Within PBEsol, paraelectric LiNbO3 [R-3c] (at 12 GPa) is found to have a computed band gap E_g of 2.69 eV. As measured, LiNbO3 (R3c) at ambient pressure has an optical gap of 3.8 eV (single crystal, onset of fundamental absorption, approximate). CaFe₂As₂O₈ [P1, No. 1] was studied in PBE+U, where its volume per atom equals 14.9 Å^3/atom. Within optB88-vdW, Ge₂ZrHfO₆ [Pmm2, No. 25] is found to have a volume per atom of 14.1 Å^3/atom. Within mBJ, InYAl2N4 [Pm] is found to have an effective mass of electrons of 0.29 m_e. Within PBE, Tl3As5O9 [P31m] is found to have a volume per atom of 22.3 Å^3/atom. WMoTa2S8 [P3m1] (at 2 GPa) was studied in PBE+D3(BJ), where its volume per atom equals 17.5 Å^3/atom. PbSi₇ [R3m, No. 160] was studied in PBEsol, where its electronic density of states near the Fermi level (within about 0.2 eV) equals 0.149 states/eV per atom. Within RPBE, CoPd [P6̄m2, No. 187] (uniaxially strained by +2.4% along [112̄0], zero transverse strain) is found to have an electronic density of states near the Fermi level (within about 0.2 eV) of 1.022 states/eV per atom, a Fermi velocity averaged over the Fermi surface of 3.306 10⁵ m/s, a spin polarization near the Fermi level of -73.59 % and a maximum site-projected spin moment of 1.981 μB. Experimentally, unstrained CoPd (alloy, Fm-3m) has an ordered moment of 2 μB (for Co, neutron diffuse scattering).